titanium antimonide Ti5Sb (space group Cmmm) by SCAN+rVV10 (remark: doubtful: it includes the strain energy of another functional's geometry) => formation enthalpy -0.3 eV per atom
zinc selenide ZnSe (space group R3m), (11-20) facet, t_film = 8.0 Å by HISS => E_vac − E_CBM 3.3 eV [measured: ZnSe (F-43m): electron affinity = 4.09 eV (300 K)]
MgSiO3 post-perovskite (space group Cmcm), Ta on the Mg site, 1 in every 12 substituted by N12 (remark: doubtful: it includes the strain energy of another functional's geometry) => substitutional energy 6.8 eV
intermetallic Fe5Zn(010) surface (space group Cmmm), t_film = 17.8 Å by MS-PBEl => DOS within ~0.2 eV of EF 0.727 states/eV per atom, DOS spin polarization near EF -20.07 %, largest local spin magnetic moment μ_spin 2.856 μB
titanium molybdenum aluminum carbide TiMo2AlC2 (space group P63/mmc), Pb on the Mo site, 1 in every 16 substituted by DFT-r2SCAN => DOS within ~0.4 eV of EF 0.448 states/eV per atom
intermetallic Ti7Rh(010) surface (space group Immm), t_film = 11.2 Å by DFT-HSE06 => computed energy band gap 0.0 eV
PdSeO3 (space group P21/m) by DFT-HSE06 => computed energy band gap 2.8 eV [measured: PdSeO3 (P21/m): optical gap = 2.71 eV (nanostructure, 2 layers, UV-vis absorption)]
Pd2Cu2InSn (space group I4mm), (100) surface, 3.8 Å film by DFT-r2SCAN => workfunction 4.5 eV
tantalum vanadium germanide TaVGe (space group Pnma), (010) facet, t_film = 6.8 Å by r2SCAN+D3(BJ)-ATM => DOS within ~0.2 eV of EF 0.614 states/eV per atom
Pb6S5Te (space group P-3m1), Bi on the S site (site 2 of 3), 1 in every 15 substituted by DFT-HSE06 => computed largest gap near EF 0.617 eV, computed energy of the lowest unoccupied state relative to the highest occupied state 0.000 eV
InAu2SbBi2, (11-20)-oriented slab, ≈9-Å-thick layer with the outermost In substituted by Ag, indices in the ordered crystal's lattice basis by DFT-r2SCAN => workfunction 4.3 eV
calcium rhodium antimonide CaRhSb2 (space group P4/nmm), (100) facet, t_film = 4.3 Å by PET-OMAD-S (machine-learned potential) => specific surface energy 0.7 J m⁻²
lanthanum chromium iron phosphide LaCrFeP2 (space group I-4m2) by vdW-DF2 => DOS within ~0.4 eV of EF 0.829 states/eV per atom, DOS spin polarization near EF -12.65 %, largest local spin magnetic moment μ_spin 1.456 μB
tantalum niobium phosphide Ta2NbP3 (space group R32), (10-10) facet, t_film = 8.2 Å by DFT-PBEsol => workfunction 4.2 eV
intermetallic ScRu4Sn6(001) surface (space group I-42m), t_film = 14.6 Å by DFT-r2SCAN => DOS within ~0.2 eV of EF 0.462 states/eV per atom
In4AlP2As3 (space group P1), Hg substituting for In (site 2 of 4), 1 in 12 by DFT-PBEsol => computed largest gap near EF 0.300 eV, computed energy of the lowest unoccupied state relative to the highest occupied state 0.000 eV